3R-gallium selenide, free-standing 2D crystal, 1 ML by HSE06@PBE => theoretical band gap 2.85 eV; vs lab value: GaSe (R3m): band gap = 3.5 eV (film, doped, 1 layer, 77 K, Scanning tunnelling spectroscopy)
indium aluminum sulfide (InAlS₃) in Cm, No. 8, free-standing 2D crystal, 2L by PET-OMat-S+D3(BJ) (machine-learned potential) => cleaving energy 0.33 J m-2
H-phase Ti₂CS (112̄0), 4.7 Å thick film by PBEsol (remark: doubtful) => N(E) within ~0.2 eV of EF 0.393 states/eV per atom
SbNbS₄ in P3m1, No. 156, Zr_Nb, site fraction 1/4 by LDA => N(E) within ~0.4 eV of EF 0.520 states/eV per atom
Al₅P₂As₃ (1 0 0) in I4̄m2, No. 119, 5.9 Å thick film by r2SCAN => conduction band minimum below the vacuum level 5.02 eV
cobalt nickel silicide (CoNiSi₄), (112̄0) thin film, approximately 9 Å thick, {110} in cubic notation by PBEsol => work function Φ 5.04 eV
magnesium zinc fluoride (MgZnF₄) in P4̄2₁m, No. 113 by LDA (remark: doubtful: it includes the strain energy of another functional's geometry) => formation enthalpy -3.04 eV per atom
BAs (boron arsenide) in P6̄m2, No. 187, free-standing 2D crystal, 1 ML by r2SCAN => conduction band minimum below the vacuum level 4.13 eV
Sn₂SiGe₃ (0 1 0) in Cm, No. 8, H-terminated 6.3 Å slab by PBEsol => ionization potential 4.63 eV
Nb₂STe₃, free-standing 2D crystal by WC => work function Φ 5.05 eV
GeSi₁₁ in C2, No. 5, Hᵢ⁰, calculated in a cell of 36 atoms by r2SCAN (remark: doubtful) => total spin moment per cell 0.047 μB, maximum spin magnetic moment on a single atom 0.007 μB
NbMoS₂Se₂ in P3m1, No. 156, S_Nb⁰, biaxial ε∥ = -0.8% on (0001), 24 atoms/cell by GFN1-xTB (tight binding) => N(E) within ~0.4 eV of EF 0.309 states/eV per atom